Formula, Space group, System, Method, Remark, Result, experiment
Zr4CrN5, R-3m, "+3.6% strain along [0001], no Poisson relaxation", r2SCAN, -, mean density of states in a window of roughly ±0.2 eV centred on EF 0.286 states/eV per atom; spin polarisation in the vicinity of the Fermi level -20.20 %; largest on-site spin moment 2.531 μ_B, -
Mn3Si, Pm-3n, on the lattice of Mo3Si, HISS, -, mean density of states in a window of roughly ±0.2 eV centred on EF 0.314 states/eV per atom; spin polarisation in the vicinity of the Fermi level -24.62 %; largest on-site spin moment 4.034 μ_B, "unstrained Mn3Si (Fm-3m): ordered moment 0.19 μB (single crystal, for Mn, single-crystal neutron diffraction)"
ReNi4, I4/m, -, HISS+SOC, -, mean density of states in a window of roughly ±0.2 eV centred on EF 0.327 states/eV per atom, -
ordered Pd2AgZn0.5Cd0.5, P4/mmm, -, LDA, -, mean density of states in a window of roughly ±0.2 eV centred on EF 0.249 states/eV per atom, -
ZrTaSnS6, Cm, -, HSEsol, -, mean density of states in a window of roughly ±0.2 eV centred on EF 0.201 states/eV per atom, -
Mo4Ru3Ni3, P3m1, -, LDA, -, mean density of states in a window of roughly ±0.2 eV centred on EF 1.233 states/eV per atom, -
Ni2FeCo, I-4m2, -, r2SCAN, -, mean density of states in a window of roughly ±0.2 eV centred on EF 0.796 states/eV per atom; average band velocity magnitude at EF 3.191 10⁵ m/s; spin polarisation in the vicinity of the Fermi level -66.76 %; largest on-site spin moment 3.005 μ_B; orbital magnetic moment μL of the most magnetic species 0.049 μ_B, -
ZrSe2, P4/nmm, same cell size and shape as PuSe2, MS-B86bl, -, mean density of states in a window of roughly ±0.2 eV centred on EF 0.477 states/eV per atom, -
ZrAgZn, P-62m, +2.4% shear strain between [0001] and [1-100], rev-vdW-DF2, -, mean density of states in a window of roughly ±0.2 eV centred on EF 0.806 states/eV per atom, -
Ti2Sn, P6_3/mmc, [1-100]–[0001] shear strain: +3.6%, r2SCAN+SOC, "doubtful: the average over energy may be far from the value at the Fermi level itself, and can even change the other way", mean density of states in a window of roughly ±0.2 eV centred on EF 0.486 states/eV per atom, -
ScHfCoNi, F-43m, [001]–[110] shear strain: +3.38%, TASK, -, mean density of states in a window of roughly ±0.2 eV centred on EF 0.708 states/eV per atom; average band velocity magnitude at EF 4.694 10⁵ m/s, -
SrCa4Ag5, P4/mmm, "+1% biaxial strain in the (001) plane, other dimensions held", r2SCAN+SOC, doubtful, mean density of states in a window of roughly ±0.2 eV centred on EF 0.685 states/eV per atom, -